According to PBE, TaWC in C2/m has a heat of formation of -0.4 eV per atom.
At the PBEsol level, HfMoN2 in P-3m1 (remark: without LO-TO splitting) shows a top zone-centre optical mode of 579 cm^-1.
According to PBEsol, Ti4CN in I-4m2 (+1% biaxial strain in the (001) plane, other dimensions held) has a mean nearest-neighbour (NN) spacing of 2.054 Å, a d_min(Ti–first shell) of 2.043 Å and a longest Ti bond length in the first coordination shell of 2.105 Å.
At the PBE level, tetragonal O₂V in I4₁/amd shows a volume per atom of 11 Å3/atom. When O2V (P21/c) is measured, the volume is 9.84 Å³/atom (diffraction).
At the PBE+D3 level, SbI3Cl8 in P-1 (remark: doubtful) shows a m_e* of 2.27 m₀.
At the LDA level, orthorhombic Al₂B₂N₃P in Pmm2 (remark: doubtful: it includes the strain energy of another functional's geometry) shows a heat of formation of -0.6 eV per atom.
At the PW91 level, a sheet of Te₂W (ΔL/L_0 = +1.6% along the in-plane direction orthogonal to a shortest lattice vector, other dimensions clamped) shows an E_strained − E_unstrained of 2.447 meV atom⁻¹ and a σ_2D (uniaxial, tensile positive) of 1.331 N/m.
According to r2SCAN, hexagonal GeW in P6̄m2 (remark: without LO-TO splitting) has a top zone-centre optical mode of 273 cm^-1.
At the PBEsol level, monoclinic AgAuPt₂ in P2/m shows a cell parameter a of 4.833 Å, a b-axis lattice constant of 2.785 Å, a c-axis lattice parameter of 4.953 Å, a density of 18.33 g/cm³, a mean nearest-neighbour (NN) spacing of 2.785 Å and a cell angle beta (conventional cell) of 109.2 degrees.
At the GLLB-SC level, trigonal AuCu₂I₃ in P3m1 shows a m_e* of 0.14 m₀.
According to MACE-MPA-0 (machine-learned potential), Cd2AsI in R-3m has a G_Hill of 6.09 GPa, a Young's modulus (Voigt–Reuss–Hill average) of 17.34 GPa, an elastic constant C11 of 59.70 GPa, an elastic constant C12 of 33.46 GPa, an elastic constant C13 of 24.31 GPa and an elastic constant C33 of 59.71 GPa.
According to LDA, rhombohedral AsBInSb in R3m has an elastic constant C33 of 179.2 GPa, an elastic constant C44 of 37.00 GPa, a Poisson's ratio ν_H in the Hill approximation of 0.250, a hardness (Vickers, empirical estimate) of 6.656 GPa, a longitudinal acoustic velocity (polycrystalline average) of 4.697 km/s and a v_t (polycrystal) of 2.713 km/s.
At the SevenNet-l3i5 (machine-learned potential) level, orthorhombic BiKO₆Sn₂ in Amm2 shows a volume per atom of 14 Å3/atom.
According to PBEsol, tetragonal Bi₂GeSe₂Te₂ in I4̄m2 has a heat of formation of -0.1 eV per atom.
At the PBEsol level, rhombohedral Fe₃Mn in R3̄m (-1% (112̄0) biaxial strain) (remark: doubtful) shows an E_strained − E_unstrained of 3.355 meV atom⁻¹.
According to HSE03, anduoite (As₂Ru) has a calculated min. direct gap of 1.279 eV.